{"formula": "Y2SiS", "sg": "I4_1/amd, no. 141", "xc": "r2SCAN", "lattice constant a [Å]": 5.705, "lattice constant c [Å]": 11.45}
{"formula": "TiHfMg2P4", "sg": "P-1, no. 2", "xc": "HSE06", "calculated band gap [eV]": 0.00}
{"formula": "Al8CoRu7", "sg": "Cmmm, no. 65", "xc": "r2SCAN", "lattice constant a [Å]": 5.935, "lattice constant b [Å]": 8.388, "lattice constant c [Å]": 8.391}
{"formula": "IrSr4O6", "sg": "R-3c, no. 167", "xc": "HSEsol", "calculated widest gap near the Fermi level [eV]": 2.306, "calculated gap between filled and empty levels [eV]": 1.035, "largest spin moment on one atom [μB]": 0.688}
{"formula": "PtNiAl3", "sg": "P21/m", "xc": "r2SCAN", "mean distance from Ni to its 11 nearest neighbours [Å]": 2.582}
{"formula": "Sn2PdLa(001)", "sg": "Cmcm, no. 63", "case": "9.3 Å film", "xc": "rMS-RPBEl", "remark": "doubtful: it includes the strain energy of another functional's geometry", "surface energy [J/m²]": 0.78}
{"formula": "ScHfRhZn", "sg": "F-43m", "case": "Fe substituting for Rh, 1 in 8", "xc": "r2SCAN", "substitution energy [eV]": 1.92}
{"formula": "NiSi", "sg": "Pmmn", "xc": "r2SCAN", "bulk modulus [GPa]": 185, "experiment": "bulk modulus 162 GPa (powder, 300 K, diamond anvil cell XRD to 44 GPa)"}
{"formula": "Nb4CrN5", "sg": "I4/m", "case": "(001) surface, 4.3 Å film", "xc": "HSE12s", "magnetic moment [μB per atom]": 0.31}
{"formula": "SnGa2Pt2Y2", "sg": "P1, no. 1", "xc": "PET-MAD-S 1.6 (machine-learned potential)", "transverse speed of sound in a polycrystal [km/s]": 2.161, "elastic Debye temperature [K]": 264.6}
{"formula": "beta-copper iodide", "sg": "P-3m1, no. 164", "case": "nanosheet, 2 layers", "xc": "SCAN", "hole mass (harmonic mean over directions) [m_e]": 0.571}
{"formula": "Hg5CdTe6", "sg": "P31m, no. 157", "xc": "CAM-B3LYP", "remark": "doubtful: it includes the strain energy of another functional's geometry", "energy of mixing from HgTe and CdTe in the P63mc structure [meV/atom]": 0.843}
{"formula": "Ni4CoRuTa2", "sg": "Cmmm, no. 65", "xc": "r2SCAN", "formation energy [eV per atom]": -0.28}
{"formula": "gamma-Nb4N3", "sg": "I4/mmm", "case": "Sc substituting for Nb (4-fold site), 1 in 20", "xc": "PBEsol", "substitution energy [eV]": -0.68}
{"formula": "Al2CuRh3", "sg": "P4/mmm, no. 123", "xc": "LDA", "density of states within about 0.4 eV of the Fermi level [states/eV per atom]": 0.600}
{"formula": "NiNbSi(100)", "sg": "P4/nmm, no. 129", "case": "5.3 Å film", "xc": "r2SCAN", "surface energy [J/m²]": 2.84}
{"formula": "CuPdV3", "sg": "I4mm, no. 107", "xc": "HSE06", "remark": "doubtful: it includes the strain energy of another functional's geometry", "formation energy [eV per atom]": -0.14}
{"formula": "TlNa2PS4(100)", "sg": "I-42m, no. 121", "case": "3.5 Å film", "xc": "LDA", "calculated smallest direct gap [eV]": 1.695}
{"formula": "Ni3GeSi2", "sg": "P21/m", "case": "neutral Ge-on-Ni antisite (next to 1 Ge, 4 Ni and 5 Si), 24-atom cell, from the pure elements", "xc": "MACE-MPA-0 (machine-learned potential)", "formation energy [eV]": 2.72}
{"formula": "In5TaTi6(010)", "sg": "Cmmm, no. 65", "case": "6.6 Å film", "xc": "r2SCAN", "mean distance to the nearest neighbour [Å]": 2.848, "distance between the film's outermost nuclei [Å]": 4.693, "shortest distance between two atoms [Å]": 2.746}
{"formula": "barium metatantalate(11-20)", "sg": "P-31m, no. 162", "case": "10.7 Å film", "xc": "GAM", "ionization energy [eV]": 7.00}
{"formula": "SrCaRhAgN", "sg": "Pmmm", "xc": "PBEsol", "volume [Å³ per atom]": 20.1}
{"formula": "Al8ZnNi6", "sg": "R-3, no. 148", "case": "substitutional cadmium impurity at the aluminum site (Cd(Al)) (11-fold site), 1 in 16", "xc": "LDA", "density of states within about 0.4 eV of the Fermi level [states/eV per atom]": 0.354}
{"formula": "Cu3Zr(0001)", "sg": "P6_3/mmc, no. 194", "case": "6.3 Å film", "xc": "SevenNet-l3i5 (machine-learned potential)", "surface energy [J/m²]": 1.38}
{"formula": "L12 SnPt3", "sg": "Pm-3m, no. 221", "case": "substitutional palladium impurity at the tin site (Pd(Sn)), 1 in 8", "xc": "LDA", "density of states within about 0.4 eV of the Fermi level [states/eV per atom]": 0.627}
{"formula": "GaRhSe3", "case": "substitutional tin impurity at the gallium site (Sn(Ga)) in a sheet, 1 in 4", "xc": "r2SCAN+D3(BJ)", "substitution energy [eV]": 0.89}
{"formula": "Fe5Si3", "sg": "P6_3/mcm, no. 193", "case": "substitutional nickel impurity at the iron site (Ni(Fe)) (8-fold site), 1 in 20", "xc": "MACE-MPA-0 (machine-learned potential)", "substitution energy [eV]": -0.06}
{"formula": "spinel cobalt orthogermanate", "case": "neutral cobalt-on-germanium antisite defect (Co(Ge)), 28-atom cell", "xc": "r2SCAN", "net spin moment of the cell [μB]": 29, "largest spin moment on one atom [μB]": 2.806}
{"formula": "Sn12GeSiO16", "sg": "P3m1, no. 156", "case": "neutral tin vacancy (V(Sn)) (site 3 of 4), 30-atom cell, from the pure elements", "xc": "SevenNet-l3i5 (machine-learned potential)", "formation energy [eV]": 2.70}
{"formula": "ZnCdMg2O4", "sg": "P4/mmm, no. 123", "case": "neutral magnesium vacancy (V(Mg)) (site 2 of 2), 32-atom cell", "xc": "B1WC", "calculated widest gap near the Fermi level [eV]": 1.914, "calculated gap between filled and empty levels [eV]": 0.000}
{"formula": "Bi2Lu2Cs2S", "sg": "I4/mmm, no. 139", "xc": "rev-vdW-DF2", "density of states within about 0.4 eV of the Fermi level [states/eV per atom]": 0.277}
{"formula": "3R graphite (carbon)", "case": "chlorine substitutional (Cl(C)), 3.12% Cl", "xc": "HSE06", "calculated gap between filled and empty levels [eV]": 0.000, "largest spin moment on one atom [μB]": 0.059}